Computed values

scandium nitride (Sc2N) in Fd-3m
functional: r²SCAN
bulk modulus B0: 112 GPa

HfO2 in Pca21
functional: r²SCAN
bulk modulus B0: 222 GPa
observed: HfO2 (PbCl2 type, Pnma): bulk modulus 340 GPa

ZnBeSe2 in I-42d
functional: r²SCAN+rVV10
bulk modulus B0: 74 GPa

CaMnO3 in Pnma
functional: r²SCAN
bulk modulus B0: 199 GPa
observed: bulk modulus 173.4 GPa (orthorhombic perovskite, powder, synchrotron XRD in diamond anvil cell)

Ag2Al2Se3S in C2
functional: r²SCAN
bulk modulus B0: 57 GPa

intermetallic ZrNi4In in F-43m
functional: r²SCAN
bulk modulus B0: 180 GPa

Hg7Cd24AuTe32 in P-43m
functional: r²SCAN+rVV10
bulk modulus B0: 43 GPa

intermetallic IrPt8Ga7Sn8 in F-43m
functional: r²SCAN
bulk modulus B0: 122 GPa

AgCdInSe3 in Cc
functional: r²SCAN+rVV10
bulk modulus B0: 53 GPa

Na2GeTeO6 in P-31c
functional: r²SCAN
bulk modulus B0: 88 GPa

lanthanum bismuth oxide (La4Bi2O) in P4/nmm
functional: r²SCAN+rVV10
bulk modulus B0: 61 GPa

Sb2TeSe2 in R3m
functional: r²SCAN+D4
bulk modulus B0: 31 GPa

intermetallic Pd2Ag in I4/mmm
functional: r²SCAN
bulk modulus B0: 154 GPa

vacancy-ordered double perovskite Rb2TiCl6 in Fm-3m
functional: r²SCAN+rVV10
bulk modulus B0: 19 GPa

YHfSn in P4/nmm
functional: GGA-PBEsol
bulk modulus B0: 84 GPa

copper tantalum telluride (CuTa2Te4) in Pm
functional: r²SCAN
bulk modulus B0: 64 GPa

cobalt niobium oxide (CoNbO4) in I41md
functional: r²SCAN+rVV10
bulk modulus B0: 245 GPa

AuIn3P2Te2 in P-4m2
functional: r²SCAN+rVV10
bulk modulus B0: 57 GPa

cobalt gallium germanide (Co4GaGe3) in R3
functional: GGA-PBEsol
bulk modulus B0: 186 GPa

niobium sulfide (Nb14S5) in Pnma
functional: r²SCAN
bulk modulus B0: 196 GPa

Sc3MgRu2 in P4/mmm
functional: r²SCAN
bulk modulus B0: 86 GPa

calcium platinum aluminum phosphide (Ca2Pt7AlP3) in I-4m2
functional: r²SCAN
bulk modulus B0: 167 GPa

β-MoGe2 in I4/mmm
functional: r²SCAN
bulk modulus B0: 177 GPa

AgCuIn2Te4 in I-42m
functional: r²SCAN+rVV10
bulk modulus B0: 49 GPa

cadmium aluminum telluride (Cd5Al2Te8) in I-4m2
functional: r²SCAN+rVV10
bulk modulus B0: 36 GPa

L12 MgAg3
functional: r²SCAN
bulk modulus B0: 88 GPa

intermetallic Nb8Os in I4/mmm
functional: r²SCAN
bulk modulus B0: 197 GPa

Mg14AlSb in P-6m2
functional: r²SCAN
bulk modulus B0: 43 GPa

Zr4ON3 in Cmmm
functional: r²SCAN
bulk modulus B0: 240 GPa

manganese cobalt arsenide (MnCoAs) in Pnma
functional: r²SCAN
bulk modulus B0: 90 GPa

sodium hafnium selenide (Na2HfSe3) in C2/m
functional: r²SCAN+rVV10
bulk modulus B0: 43 GPa

magnesite (MgCO3)
functional: r²SCAN
bulk modulus B0: 117 GPa
observed: bulk modulus 117 GPa (magnesite, single crystal, high-pressure single-crystal XRD)